With PET-OMAD-S (machine-learned potential), we obtain for orthorhombic In$_2$Ga$_2$SeTe$_3$ (Fmm2) ((001) biaxial strain, ε = -1.2%) a volume of 27.2 Å³/atom.
With DFT-PBE, we obtain for KTiHf2O6 (C2/m) a volume of 15.5 Å³/atom.
Calculations on B4Al4N5P3 (Pm) with DFT-PBE yield a volume of 10.1 Å³/atom.
Calculations on CsPbBr2I (P4/mmm) (+0.8% biaxial strain in the (100) plane) with PBE+D3 yield a volume of 45.8 Å³/atom.
Calculations on Al7PAs6 (Imm2) (+0.5% biaxial strain in the (001) plane) with GFN1-xTB (tight binding) yield a volume of 21.7 Å³/atom.
With PET-OMat-S (machine-learned potential), we obtain for fluorite-type CoSi$_2$ ((001) biaxial strain, ε = +1%) a volume of 12.9 Å³/atom. Measurements on unstrained CoSi2 (Fm-3m) find a volume of 12.87 Å³/atom (diffraction).
Calculations on trigonal WNbSe$_2$Te$_2$ (P3m1) with r2SCAN+D3(BJ) yield a volume of 23.8 Å³/atom.
With AM05, we obtain for rhombohedral ScInN$_2$ (R$\bar{3}$m) a volume of 11.9 Å³/atom.